DFT results

* KO$_3$Br (space group R3m), biaxially strained by -2% in the (0001) plane: PBE+D3 harmonic average of the effective mass of holes over crystal directions 1.478 m0, strain energy 2.283 meV atom⁻¹, mean in-plane stress (negative in compression) -0.987 GPa
* Rb4MoS4 (space group P-43m): PBEsol (remark: doubtful: the gap is so narrow that the bands may be inverted) harmonic average of the effective mass of holes over crystal directions 1.950 m0
* BaAl2ZrO6 (space group R32): PBEsol harmonic average of the effective mass of holes over crystal directions 1.024 m0
* Sc$_2$GaAlO$_6$ (space group Cm): PBEsol (remark: doubtful) harmonic average of the effective mass of holes over crystal directions 2.201 m0
* Y2InHf2N5 (space group R-3m): PBE harmonic average of the effective mass of holes over crystal directions 0.710 m0
* CdZnTeSe (space group R3m), +3.6% [1$\bar{1}$00]/[0001] shear strain: PBEsol harmonic average of the effective mass of holes over crystal directions 0.160 m0, strain energy 1.807 meV atom⁻¹, shearing stress (τ) 0.576 GPa
* SnGeSSe, two-dimensional structure, +1% uniaxial strain along the shortest lattice vector: GLLB-SC harmonic average of the effective mass of holes over crystal directions 0.175 m0
* WMo$_3$S$_6$Se$_2$ (space group Cm), biaxially strained by +3% in the (100) plane: PBE harmonic average of the effective mass of holes over crystal directions 0.681 m0
* Y$_2$ScInN$_4$ (space group R$\bar{3}$m), biaxially strained by +3% in the (10$\bar{1}$0) plane: r²SCAN harmonic average of the effective mass of holes over crystal directions 0.449 m0
* Al$_2$ScN$_3$ (space group P3m1), +3% axial strain in the [1$\bar{1}$00] direction: vdW-DF2 harmonic average of the effective mass of holes over crystal directions 2.721 m0
* Zr$_2$S$_3$Se, two-dimensional structure: PBEsol harmonic average of the effective mass of holes over crystal directions 0.209 m0
* Mo4SSe7 (space group P3m1), +1.6% biaxial strain in the (0001) plane: GFN1-xTB (tight binding) (remark: doubtful: it relaxed to a cell whose proportions differ from the given one's by over 8%) harmonic average of the effective mass of holes over crystal directions 1.365 m0, strain energy 4.938 meV atom⁻¹, mean in-plane stress (negative in compression) 2.405 GPa
* In$_5$AlP$_6$ (space group P$\bar{4}$m2), 6 GPa: PBEsol harmonic average of the effective mass of holes over crystal directions 0.205 m0
* Sc$_3$InAl$_2$N$_6$ (space group C2), -3% axial strain in the [001] direction: r²SCAN+rVV10 harmonic average of the effective mass of holes over crystal directions 0.529 m0, strain energy 12.79 meV atom⁻¹, σ$_{uniaxial}$ (tensile > 0) -12.97 GPa
* LiMnO$_2$ (lithium manganese(III) oxide) (space group P$\bar{1}$), biaxially strained by -3% in the (001) plane: PBE harmonic average of the effective mass of holes over crystal directions 2.154 m0, largest on-site spin moment 3.436 μB, strain energy 16.14 meV atom⁻¹, mean in-plane stress (negative in compression) -8.994 GPa [experiment: unstrained LiMnO2 (Pmmn): ordered moment = 3.69 μB (for Mn, 11 K, neutron powder diffraction)]
* YNbO4 (space group P2/c): PBEsol harmonic average of the effective mass of holes over crystal directions 1.726 m0, Hill shear modulus 69.51 GPa, Young's modulus (Voigt–Reuss–Hill average) 182.3 GPa, ν$_{VRH}$ 0.311, longitudinal acoustic velocity (polycrystalline average) 6.694 km/s